Computed values

crystal, space group, case, method, remark, result, measured
Ba2AuIn3, Cm, at 4 GPa, optB88-vdW, -, N(E) within ~0.2 eV of EF 0.740 states/eV per atom, -
Al2O3, Cmc21, +1% biaxial strain in the (001) plane, rigid-ion Morse (force field), -, strain energy 1.107 meV per atom; mean biaxial stress (tension positive) 1.540 GPa, -
ordered Y3ZnAl1.5In0.5, I4mm, -, PET-OMat-S (machine-learned potential), -, V/N 23.8 Å³ per atom, -
Sr2GaNbO6, I4/m, -, MS1, doubtful, conduction-band effective mass 1.53 m_e, -
AlCu, P6/mmm, "+2.4% uniaxial strain along [1-100], other dimensions held", r²SCAN, without LO-TO splitting, top zone-centre optical mode 351 1/cm, -
MoAl, P4/mmm, -, EAM (force field), -, V/N 17.4 Å³ per atom, -
HgCN2, P21/c, "+3% biaxial strain in the (010) plane, other dimensions held", HSE, -, theoretical band gap Eg 3.24 eV, -
ordered In0.6Al0.4P0.4Sb0.6, R3m, +3% biaxial strain in the (0001) plane, PBEsol0, -, V/N 29.3 Å³ per atom, -
SnGe7Si4, P1, -, r²SCAN, -, V/N 22.7 Å³ per atom, -
Zn2Si2PSb3, C2, -, LAK, -, directional harmonic mean hole mass ⟨1/mh*⟩⁻¹ 0.187 m_e, -
NaLi2Zr3Rh3Sn3, Imm2, at 6 GPa, HSE, without LO-TO splitting, top zone-centre optical mode 421 1/cm, -
Ir2Ga3, P-3m1, -, r²SCAN, -, V/N 15.7 Å³ per atom, -
rock-salt InN, Fm-3m, +6.75% shear strain between [110] and [001], GGA-PBEsol, without LO-TO splitting, top zone-centre optical mode 274 1/cm, "InN (F-43m): highest zone-centre phonon = 457 cm⁻¹ (film, Raman scattering)"
Sr6Ag3AlSn2, C2, -1% uniaxial strain along [001], GGA-PBEsol, without LO-TO splitting, top zone-centre optical mode 224 1/cm, -
ordered Cs0.5K0.5NbO3, R3m, -, optPBE-vdW, doubtful: the cell is unstable against strain in DFT, elastic stiffness constant C11 163.2 GPa; elastic stiffness constant C12 50.93 GPa; elastic stiffness constant C13 19.67 GPa; elastic stiffness constant C33 166.0 GPa; elastic stiffness constant C44 15.30 GPa, -
Ti5VNiPd, Pmm2, +4.5% biaxial strain in the (100) plane, r²SCAN+SOC, -, N(E) within ~0.2 eV of EF 1.098 states/eV per atom; strain energy 44.38 meV per atom; mean biaxial stress (tension positive) 9.618 GPa, -
GdRhH6, R-3m, -, r²SCAN, -, total magnetic moment per atom 0.88 μ_B/atom, -
ordered Rb1.25K0.75S, Pm, -, GGA-PBEsol, -, lowest Γ-point phonon frequency excluding acoustic modes (imaginary reported as negative) 39.22 1/cm; average ε∞ 3.607; directionally averaged long-wavelength refractive index 1.899, -
SbAlO3, Pm-3m, -, HSE, -, theoretical lowest direct bandgap 1.959 eV, -
ordered Ga0.75Al0.25P0.5As0.5, P3m1, -, MACE-MPA-0 (machine-learned potential), -, V/N 22.3 Å³ per atom, -
Ca2Pd3As, R-3m, -, TM, -, V/N 18.5 Å³ per atom, -
GeHf3O8, P2/m, -, PET-OMAD-S (machine-learned potential), without LO-TO splitting, top zone-centre optical mode 781 1/cm, -
NbRu2Al, Fm-3m, +1.5% uniaxial strain along [111], GGA-PBEsol, -, lowest Γ-point phonon frequency excluding acoustic modes (imaginary reported as negative) 194.4 1/cm, -
Nb4AuAlC2, P-6m2, -, GGA-PBEsol, -, N(E) within ~0.2 eV of EF 0.367 states/eV per atom; modulus of rigidity (Hill average) 107.1 GPa; modulus of elasticity (Hill average) 272.7 GPa; elastic stiffness constant C11 341.0 GPa; elastic stiffness constant C12 118.0 GPa; elastic stiffness constant C13 140.8 GPa, -
RbAgPtF6, P312, -, DD-PBE0, -, theoretical lowest direct bandgap 7.134 eV, -
RbLi2Sb, Fm-3m, -, GGA-PBEsol, without LO-TO splitting, top zone-centre optical mode 231 1/cm, -
Cs3TlF4, R3m, -, r²SCAN, -, V/N 26.4 Å³ per atom, -
AuPO4, C2/c, -, r²SCANh, -, theoretical band gap Eg 3.08 eV, -
CaLu2Ru, P4/mmm, -, optB88-vdW, -, V/N 26.1 Å³ per atom, -
BeZnTe2, R3m, +1.2% biaxial strain in the (0001) plane, PBEsol+D3(BJ), -, strain energy 2.378 meV per atom; mean biaxial stress (tension positive) 1.448 GPa, -
Ag3Al2GaSe6, C2, -, HSE, -, theoretical band gap Eg 1.50 eV, -
HfSn2C3, P3m1, -, HSE, -, density 7.847 g/cm3; mean nearest-neighbour distance 2.177 Å; lattice parameter a 3.565 Å; c-axis lattice parameter 8.690 Å; avg. NN distance at the Sn site (4 neighbors) 2.184 Å, -